Relaxed structures from a DFT study of Ba on Al's site in AlP (F-43m)

They can include metastable forms and reference structures, such as a clean host or a free molecule. Learned potentials proposed many of the starting structures, and made any amorphous part.

A periodic cell (Al26BaP27, charge +1), relaxed in HSE06:
54
Lattice="-8.2175 0 8.2175 0 8.2175 8.2175 -8.2175 8.2175 0" pbc="T T T"
Al -5.537 2.942 2.698
Al -2.836 0.455 2.811
Al -8.326 5.421 3.006
P -4.116 4.228 4.098
P -6.887 6.909 4.12
P -9.557 9.761 4.201
Al -5.282 0.177 5.267
Al -2.715 2.944 5.521
Al -10.888 5.365 5.524
Al -5.511 5.529 5.493
Al -8.245 8.258 5.503
Al -5.471 10.922 5.452
P -6.846 4.099 6.828
P -9.586 6.841 6.831
P -12.242 9.655 6.789
P -4.139 6.911 6.866
P -6.888 9.655 6.866
P -9.563 12.564 6.926
Al -13.531 5.484 8.124
Al -5.579 2.611 8.169
Al -10.871 2.706 8.168
Al -8.214 5.457 8.199
Al -10.934 8.238 8.182
Al -5.524 8.259 8.222
Al -8.243 11.048 8.223
Al -3.024 5.426 8.311
Ba -8.334 15.386 8.325
P -15.14 9.519 9.521
P -4.223 9.762 9.533
P -6.942 12.558 9.545
P -9.592 4.123 9.574
P -6.847 6.841 9.569
P -12.318 6.905 9.556
P -9.571 9.618 9.556
P -12.44 12.131 9.57
P -10.377 14.781 10.362
Al -8.187 2.707 10.855
Al -5.538 5.367 10.873
Al -10.938 5.536 10.92
Al -8.196 8.238 10.918
Al -13.741 8.275 10.906
Al -10.982 10.882 10.97
P -12.092 14.848 12.077
P -6.803 9.654 12.226
P -9.575 6.907 12.299
P -12.346 9.528 12.328
P -15.07 12.232 12.261
P -9.583 12.13 12.427
Al -8.139 5.488 13.513
Al -10.924 8.276 13.723
Al -8.184 10.824 13.785
P -14.543 14.88 14.526
P -9.54 9.514 15.126
P -12.28 12.23 15.051

A periodic cell (Al26BaP27, net moment 1 μB), relaxed in HSE06:
54
Lattice="-8.2175 0 8.2175 0 8.2175 8.2175 -8.2175 8.2175 0" pbc="T T T"
Al -5.507 2.844 2.712
Al -2.828 0.161 2.809
Al -8.277 5.407 2.896
P -4.12 4.183 4.098
P -6.878 6.891 4.094
P -9.592 9.672 4.131
Al -5.407 0.161 5.392
Al -8.243 2.698 5.548
Al -2.729 2.848 5.487
Al -5.505 5.524 5.479
Al -8.245 8.249 5.476
P -6.858 4.134 6.836
P -9.598 6.867 6.838
P -6.869 9.621 6.846
P -12.301 9.674 6.844
P -4.122 6.89 6.852
P -9.564 12.457 6.872
Al -10.891 2.7 8.194
Al -5.554 2.715 8.223
Al -13.542 5.409 8.159
Al -8.227 5.49 8.209
Al -10.959 8.249 8.192
Al -5.498 8.248 8.224
Al -8.229 11.002 8.207
Ba -8.199 15.556 8.239
Al -2.908 5.42 8.253
P -6.891 12.451 9.545
P -9.599 4.134 9.577
P -12.34 6.891 9.559
P -6.856 6.865 9.581
P -15.08 9.604 9.57
P -9.588 9.621 9.569
P -4.155 9.669 9.572
P -12.413 12.25 9.594
P -10.123 14.706 10.104
Al -8.212 2.713 10.879
Al -10.955 5.524 10.932
Al -5.493 5.479 10.945
Al -8.212 8.248 10.939
Al -13.726 8.285 10.925
Al -10.981 10.941 10.962
P -15.062 12.249 12.24
P -9.584 6.891 12.315
P -12.333 9.562 12.321
P -6.864 9.668 12.284
P -12.333 15.084 12.321
P -9.612 12.238 12.404
Al -8.182 5.421 13.528
Al -10.94 8.28 13.715
Al -13.692 10.942 13.672
Al -10.959 13.694 13.695
P -14.552 14.71 14.532
P -12.252 12.239 15.042
P -9.578 9.576 15.08

A periodic cell (Al26BaP27, charge -1), relaxed in HSE06:
54
Lattice="-8.2175 0 8.2175 0 8.2175 8.2175 -8.2175 8.2175 0" pbc="T T T"
Al -5.487 2.794 2.725
Al -2.781 0.066 2.774
P -4.113 4.165 4.097
P -6.87 6.885 4.083
P -9.583 9.648 4.098
Al -5.448 0.07 5.442
Al -8.237 2.718 5.534
Al -2.736 2.797 5.472
Al -10.969 5.513 5.459
Al -5.491 5.526 5.471
Al -8.231 8.254 5.465
P -6.85 4.149 6.834
P -9.587 6.882 6.84
P -4.103 6.88 6.848
P -6.856 9.615 6.85
P -12.326 9.651 6.842
P -9.58 12.399 6.846
Al -10.906 2.73 8.192
Al -5.509 2.76 8.221
Al -2.848 5.418 8.24
Al -8.215 5.507 8.213
Al -5.473 8.246 8.222
Al -10.963 8.254 8.197
Al -8.223 10.998 8.208
Ba -8.156 15.829 8.37
P -9.594 4.15 9.58
P -12.343 6.887 9.562
P -6.844 6.88 9.587
P -9.581 9.614 9.574
P -4.112 9.645 9.575
P -12.392 12.286 9.587
P -6.861 12.398 9.566
P -14.959 9.74 9.69
P -10.077 14.627 10.062
Al -8.202 2.768 10.925
Al -10.956 5.528 10.939
Al -5.454 5.517 10.97
Al -8.208 8.249 10.958
Al -13.682 8.29 10.964
Al -10.961 10.974 10.956
Al -8.266 13.612 11.073
P -9.582 6.883 12.326
P -12.314 9.603 12.335
P -6.853 9.646 12.318
P -15.054 12.3 12.262
P -12.327 15.158 12.335
P -9.595 12.263 12.412
Al -8.186 5.431 13.588
Al -10.942 8.28 13.706
Al -13.694 10.975 13.687
P -14.658 14.7 14.639
P -9.619 9.635 15.038
P -12.248 12.277 15.051
Al -13.586 13.631 16.379

A periodic cell (Al26BaP27, charge +3), relaxed in DD-RSH-CAM with forces of up to 0.10 eV/Å left:
54
Lattice="-8.2175 0 8.2175 0 8.2175 8.2175 -8.2175 8.2175 0" pbc="T T T"
P -6.911 6.995 3.916
P -4.2 4.136 4.013
P -9.498 9.697 3.982
Al -2.891 2.659 5.314
Al -5.552 5.582 5.299
Al -8.198 8.313 5.411
Al -0.52 5.441 5.492
Al -10.868 5.516 5.471
Al -2.622 8.22 5.68
Al -5.308 10.946 5.651
P -6.941 4.268 6.685
P -12.482 9.493 6.748
P -4.212 6.842 6.799
P -9.555 6.956 6.797
P -6.841 9.626 6.833
P -9.827 12.137 6.869
Al -5.523 2.908 7.868
Al -2.91 5.427 8.106
Al -10.995 8.244 8.145
Al -5.362 13.459 8.143
Al -8.213 5.587 8.186
Al -5.476 8.256 8.212
Al -8.255 10.923 8.201
Al -10.755 2.663 8.272
Ba -15.578 7.902 8.52
P -12.459 6.927 9.462
P -4.096 9.64 9.539
P -6.91 12.35 9.512
P -9.551 4.25 9.603
P -6.832 6.893 9.583
P -9.642 9.573 9.554
P -9.85 14.82 9.588
P -12.655 12 9.866
P -14.38 10.482 10.098
Al -2.681 8.282 10.829
Al -11.094 5.525 10.862
Al -8.256 8.213 10.92
Al -5.532 10.956 10.876
Al -8.3 13.656 10.921
Al -5.409 5.66 10.982
Al -13.474 8.357 11.113
Al -10.871 10.89 11.063
Al -8.179 3.163 11.153
P -9.742 6.898 12.242
P -6.915 9.604 12.257
P -12.15 15.145 12.272
P -9.551 12.32 12.353
P -12.152 9.593 12.536
P -14.753 12.708 12.748
Al -5.512 8.144 13.433
Al -8.265 10.902 13.715
P -14.823 14.326 14.344
P -12.056 12.275 15.12
P -9.395 9.519 15.194

A periodic cell (Al26BaP27, charge +2, net moment 1 μB), relaxed in DD-RSH-CAM with forces of up to 0.13 eV/Å left:
54
Lattice="-8.2175 0 8.2175 0 8.2175 8.2175 -8.2175 8.2175 0" pbc="T T T"
Al -2.639 2.61 0.062
Al -0.075 2.629 2.649
Al -5.488 2.94 2.679
Al -8.244 5.457 2.906
Al -3.029 0.12 3.015
P -4.103 4.232 4.101
P -6.87 6.93 4.107
P -9.655 9.618 4.176
Al -5.43 0.503 5.431
Al -2.673 2.949 5.485
Al -5.493 5.558 5.476
Al -8.254 8.237 5.509
Al -5.469 10.874 5.466
Al -8.239 2.743 5.571
Al -10.911 5.361 5.595
P -6.849 4.176 6.836
P -4.128 6.933 6.847
P -9.604 6.852 6.865
P -6.879 9.609 6.87
P -12.209 9.794 6.892
P -9.475 12.562 6.866
Al -13.405 5.417 8.126
Ba -8.059 15.408 8.137
Al -5.553 2.774 8.216
Al -8.237 5.475 8.234
Al -2.901 5.486 8.218
Al -5.517 8.237 8.246
Al -10.924 8.273 8.205
Al -8.198 11.045 8.195
P -15.074 9.601 9.534
P -6.866 12.547 9.482
P -9.61 4.12 9.601
P -12.313 6.926 9.553
P -6.869 6.853 9.598
P -4.187 9.622 9.645
P -9.557 9.667 9.553
P -12.354 12.29 9.619
P -10.164 14.773 10.154
Al -5.602 5.369 10.914
Al -10.938 5.55 10.936
Al -13.716 8.287 10.922
Al -8.206 8.273 10.921
Al -10.964 10.921 10.97
P -6.896 9.788 12.214
P -15.094 12.125 12.233
P -9.559 6.931 12.307
P -12.307 9.545 12.32
P -9.612 12.264 12.374
P -12.623 14.805 12.625
Al -8.119 5.445 13.413
Al -10.902 8.295 13.737
P -14.271 14.801 14.282
P -9.499 9.551 15.124
P -12.224 12.112 15.087

A periodic cell (Al26BaP27, charge +1), relaxed in DD-RSH-CAM with forces of up to 0.18 eV/Å left:
54
Lattice="-8.2175 0 8.2175 0 8.2175 8.2175 -8.2175 8.2175 0" pbc="T T T"
Al -5.538 2.939 2.696
Al -2.842 0.435 2.818
Al -8.322 5.422 2.997
P -4.117 4.221 4.1
P -6.884 6.91 4.115
P -9.558 9.755 4.2
Al -5.283 0.192 5.268
Al -2.711 2.942 5.523
Al -10.891 5.373 5.522
Al -5.51 5.527 5.491
Al -8.243 8.255 5.502
Al -5.472 10.923 5.452
P -6.847 4.101 6.829
P -9.585 6.842 6.833
P -12.241 9.661 6.797
P -4.136 6.911 6.863
P -6.886 9.653 6.863
P -9.556 12.561 6.927
Al -13.529 5.477 8.128
Al -5.579 2.617 8.174
Al -10.87 2.703 8.174
Al -8.216 5.458 8.199
Al -10.934 8.236 8.182
Al -5.524 8.255 8.22
Al -8.241 11.042 8.222
Al -3.013 5.428 8.308
Ba -8.318 15.37 8.313
P -15.146 9.517 9.514
P -4.223 9.756 9.535
P -6.942 12.554 9.539
P -9.593 4.126 9.575
P -6.85 6.843 9.567
P -12.321 6.906 9.559
P -9.574 9.616 9.557
P -12.438 12.141 9.572
P -10.353 14.787 10.34
Al -8.191 2.705 10.854
Al -5.537 5.375 10.874
Al -10.941 5.534 10.924
Al -8.199 8.235 10.918
Al -13.742 8.28 10.906
Al -10.982 10.885 10.969
P -12.132 14.867 12.116
P -6.814 9.658 12.225
P -9.578 6.907 12.303
P -12.345 9.531 12.327
P -15.07 12.232 12.258
P -9.586 12.139 12.425
Al -8.143 5.482 13.512
Al -10.924 8.28 13.726
Al -8.19 10.829 13.785
P -14.532 14.877 14.517
P -9.533 9.511 15.133
P -12.277 12.228 15.051

A periodic cell (Al26BaP27, net moment 1 μB), relaxed in DD-RSH-CAM:
54
Lattice="-8.2175 0 8.2175 0 8.2175 8.2175 -8.2175 8.2175 0" pbc="T T T"
Al -5.507 2.843 2.712
Al -2.828 0.162 2.808
Al -8.276 5.407 2.895
P -4.12 4.183 4.098
P -6.877 6.892 4.094
P -9.591 9.673 4.131
Al -5.408 0.162 5.392
Al -8.244 2.698 5.548
Al -2.729 2.848 5.487
Al -5.504 5.524 5.479
Al -8.245 8.249 5.476
P -6.859 4.134 6.836
P -9.598 6.867 6.838
P -6.868 9.62 6.846
P -12.302 9.674 6.845
P -4.122 6.891 6.851
P -9.564 12.456 6.872
Al -10.891 2.701 8.193
Al -5.554 2.715 8.223
Al -13.542 5.409 8.16
Al -8.227 5.49 8.209
Al -10.959 8.249 8.192
Al -5.498 8.247 8.224
Al -8.229 11.002 8.207
Ba -8.199 15.55 8.239
Al -2.908 5.42 8.252
P -6.891 12.45 9.545
P -9.599 4.134 9.577
P -12.34 6.892 9.559
P -6.856 6.865 9.581
P -15.082 9.602 9.567
P -9.588 9.621 9.569
P -4.155 9.67 9.571
P -12.414 12.251 9.594
P -10.126 14.703 10.107
Al -8.211 2.713 10.879
Al -10.955 5.524 10.932
Al -5.492 5.481 10.946
Al -8.211 8.247 10.939
Al -13.727 8.286 10.925
Al -10.98 10.942 10.962
P -15.062 12.25 12.24
P -9.584 6.892 12.315
P -12.333 9.563 12.321
P -6.865 9.669 12.284
P -12.333 15.087 12.321
P -9.611 12.239 12.404
Al -8.183 5.421 13.529
Al -10.939 8.281 13.716
Al -13.693 10.942 13.673
Al -10.96 13.695 13.694
P -14.549 14.707 14.529
P -12.251 12.24 15.042
P -9.575 9.575 15.083

A periodic cell (Al26BaP27, charge -1), relaxed in DD-RSH-CAM:
54
Lattice="-8.2175 0 8.2175 0 8.2175 8.2175 -8.2175 8.2175 0" pbc="T T T"
Al -5.487 2.793 2.725
Al -2.781 0.068 2.774
P -4.113 4.165 4.097
P -6.87 6.885 4.083
P -9.583 9.649 4.098
Al -5.448 0.071 5.442
Al -8.238 2.718 5.534
Al -2.735 2.796 5.472
Al -10.969 5.513 5.459
Al -5.491 5.526 5.471
Al -8.231 8.253 5.465
P -6.85 4.149 6.834
P -9.588 6.881 6.84
P -4.103 6.88 6.847
P -6.856 9.615 6.849
P -12.326 9.651 6.843
P -9.58 12.398 6.846
Al -10.906 2.73 8.191
Al -5.509 2.76 8.222
Al -2.847 5.419 8.239
Al -8.215 5.507 8.213
Al -5.473 8.246 8.222
Al -10.963 8.254 8.197
Al -8.223 10.997 8.208
Ba -8.156 15.824 8.371
P -9.594 4.15 9.58
P -12.343 6.887 9.562
P -6.844 6.88 9.587
P -9.581 9.614 9.574
P -4.112 9.645 9.574
P -12.391 12.287 9.586
P -6.862 12.398 9.566
P -14.961 9.739 9.688
P -10.081 14.624 10.066
Al -8.202 2.768 10.925
Al -10.956 5.528 10.939
Al -5.454 5.517 10.97
Al -8.208 8.248 10.958
Al -13.682 8.29 10.964
Al -10.961 10.975 10.955
Al -8.265 13.612 11.073
P -9.583 6.883 12.326
P -12.314 9.603 12.335
P -6.854 9.646 12.318
P -15.055 12.301 12.262
P -12.327 15.159 12.335
P -9.594 12.264 12.411
Al -8.187 5.431 13.588
Al -10.942 8.28 13.706
Al -13.694 10.976 13.687
P -14.655 14.698 14.636
P -9.617 9.634 15.041
P -12.248 12.278 15.051
Al -13.587 13.631 16.38
